Calculated properties

| formula | space group | case | lab value | functional | remark | result |
|---|---|---|---|---|---|---|
| Y2Cr2C3 | C2/m | - | - | r²SCAN | - | bulk modulus 131 GPa |
| CaAu2Al | Pnma | - | - | r²SCAN | - | top edge of the filled d states -3.91 eV |
| LiGaGeSe4 | I-4 | - | - | HSEsol | - | theoretical least direct gap 2.95 eV; density 4.48 g/cm³ |
| LaMn2SiC | Cmcm | - | - | r²SCAN | - | density 6.00 g/cm³; cohesive energy 4.93 eV/atom; states at Fermi level 0.401 per eV per atom |
| ScTiOsO6 | P1 | - | - | r2SCAN+U | - | volume 11 Å³ per atom |
| VSb3S6 | P21/m | - | - | r2SCAN+rVV10 | - | formation energy -0.5 eV per atom |
| Mn2CoGa | Imm2 | - | Mn2CoGa (F-43m): saturation moment per atom 0.5125 μB (polycrystal, 5 K, SQUID VSM magnetisation) | r²SCAN | the magnetic order is undecided | largest atomic moment 3.53 μB; magnetisation 0.00 T; size of the spin polarisation at Fermi level 0.00 %; lead of parallel spins over the best other order -98 meV per magnetic atom |
| SrIn2WTe6 | P-3m1 | - | - | r²SCAN | - | formation energy -0.4 eV per atom |
| ordered CdSn0.5Ge0.5P2 | I-4 | - | - | r²SCAN | - | shear modulus 35 GPa; Young's modulus 89 GPa |
| Tc2ZnSi3 | C2 | - | - | HSE | - | theoretical band gap 1.2 eV |
| Nd2CuRuO6 | P21/c | - | - | r²SCAN | - | spin polarisation of a current along its best direction 0.00 %; largest altermagnetic splitting 0.00 eV; mean altermagnetic splitting 0.000 eV; lead of the best altermagnetic order over the best other -27.3 meV per magnetic atom |
| Bi2WO7 | Pc | - | - | r2SCAN+rVV10 | - | volume 13 Å³ per atom |
| Al3VO7 | R3m | - | - | r²SCAN | - | bulk modulus 169 GPa |
| Ba5CuC2O2 | C2/m | - | - | r²SCAN | - | formation energy -1.1 eV per atom |
| Ti2O3 | Immm | - | Ti2O3 (R-3c): volume 10.53 Å³/atom (diffraction) | r²SCAN | - | volume 11 Å³ per atom |
| BaVSe4 | P1 | - | - | r²SCAN | - | formation energy -1.2 eV per atom |
| Mn2FeCo | P4/mmm | - | - | r²SCAN | - | largest atomic moment 3.68 μB; magnetisation 0.70 T; size of the spin polarisation at Fermi level 85 %; lead of parallel spins over the best other order -126 meV per magnetic atom |
| Li2Ca2NdLuF12 | P3 | (10-10) surface | - | r²SCAN | - | surface energy 0.7 J/m² |
| GaSb3O6 | P-3 | - | - | r2SCAN+rVV10 | - | theoretical band gap 2.7 eV |
| Na4SnO4 | P-421c | - | Na4SnO4 (P-1): volume 15.05 Å³/atom (293 K, diffraction) | r²SCAN | - | volume 14 Å³ per atom |
| YRuO4 | P2/c | - | - | HSE | - | theoretical band gap 2.5 eV |
| NiP2Se7 | C2/m | - | - | r2SCAN+rVV10 | - | largest atomic moment 1.32 μB; magnetisation 0.00 T; lead of parallel spins over the best other order -57 meV per magnetic atom |
| MgTe | P-3m1 | - | - | r2SCAN+rVV10 | - | net magnetic moment 0.0 μB per atom |
| Ni2Al2Si | P-3m1 | - | - | r²SCAN | - | shear modulus 104 GPa; Young's modulus 258 GPa |